First-principles data

Q: What does r²SCAN give for Sc9HfIn2 [P4/mmm]?
A: The V/N is 23.5 A^3/atom.

Q: What does r²SCAN give for Pd13In3 [Amm2]?
A: The V/N is 15.8 A^3/atom.

Task: estimate the r2SCAN+rVV10 result for Rb3Mg2I2Br5 [I4/mmm].
Answer: V/N 33.4 A^3/atom

Q: What does r2SCAN+rVV10 give for (N2H6)Cl2 [Pa-3]?
A: The V/N is 11.9 A^3/atom.
Measurements on it find a volume of 12.20 Å³/atom (291 K, diffraction).

Task: estimate the r²SCAN result for V3SiC [Cmcm].
Answer: V/N 11.4 A^3/atom

Q: What does r2SCAN+rVV10 give for RbK2Br3 [P-3m1]?
A: The V/N is 36.6 A^3/atom.

Q: What does r²SCAN give for CoGa2 [Fddd]?
A: The V/N is 14.0 A^3/atom.

Q: What does r2SCAN+U give for manganese sulfate (MnSO4) [F-43m]?
A: The V/N is 21.7 A^3/atom.
In the lab, MnSO4 (Cmcm) shows a volume of 12.09 Å³/atom (diffraction).

Q: What does r2SCAN+U give for Ba2MnO3F [P4/nmm]?
A: The V/N is 15.8 A^3/atom.

Task: estimate the r2SCAN+rVV10 result for FrRbAg2Te2 [P-3m1].
Answer: V/N 35.6 A^3/atom

Q: What does r²SCAN give for TaVRu [P4/nmm]?
A: The V/N is 14.9 A^3/atom.

Task: estimate the r²SCAN result for Rh2IrGe4 [C2/m].
Answer: V/N 17.3 A^3/atom

Task: estimate the r2SCAN+rVV10 result for TlCuPuSeS2 [P2_1/m].
Answer: V/N 25.1 A^3/atom

Q: What does r²SCAN give for PaFe2B6 [Immm]?
A: The V/N is 8.9 A^3/atom.

Task: estimate the r²SCAN result for CaCoAs [P4/nmm].
Answer: V/N 18.9 A^3/atom

Task: estimate the r2SCAN+rVV10 result for Cs5Cu3I2Cl6 [Cmcm].
Answer: V/N 32.5 A^3/atom
As measured, it has a volume of 33.86 Å³/atom (300 K, diffraction).

Q: What does r²SCAN give for Ca2NiPt3As4 [P-4m2]?
A: The V/N is 18.6 A^3/atom.

Q: What does r2SCAN+rVV10 give for CH4FMgNa3O7P2 [P21/m]?
A: The V/N is 10.4 A^3/atom.

Task: estimate the r2SCAN+U result for indium manganite (MnInO3) [P6_3cm].
Answer: V/N 11.6 A^3/atom

Q: What does r²SCAN give for Co3SnN [Fd-3m]?
A: The V/N is 12.4 A^3/atom.

Q: What does r2SCAN+rVV10 give for AgIn2Te3At [Cm]?
A: The V/N is 36.5 A^3/atom.

Q: What does r²SCAN give for Sr2PtGaN [P21/m]?
A: The V/N is 22.7 A^3/atom.

Task: estimate the r²SCAN result for TlCuAlF6 [C2].
Answer: V/N 15.5 A^3/atom

Q: What does r²SCAN give for CePr2SmN4 [P2/m]?
A: The V/N is 16.8 A^3/atom.

Q: What does r²SCAN give for Ba3Y2ReO9 [P-3m1]?
A: The V/N is 15.4 A^3/atom.

Task: estimate the r²SCAN result for Rh4Cu3 [I4/mmm].
Answer: V/N 12.9 A^3/atom

Task: estimate the r²SCAN result for RhCuB [Fdd2].
Answer: V/N 11.3 A^3/atom

Task: estimate the r²SCAN result for SrZnSi2 [Cmcm].
Answer: V/N 20.6 A^3/atom

Task: estimate the r²SCAN result for Ca2RhPdN [P4/mmm].
Answer: V/N 18.5 A^3/atom

Q: What does r²SCAN give for V4RuRh4 [I4/mmm]?
A: The V/N is 13.6 A^3/atom.

Q: What does r²SCAN give for NbNi5 [F-43m]?
A: The V/N is 11.6 A^3/atom.

Task: estimate the r²SCAN result for RhCu5 [C2/m].
Answer: V/N 11.9 A^3/atom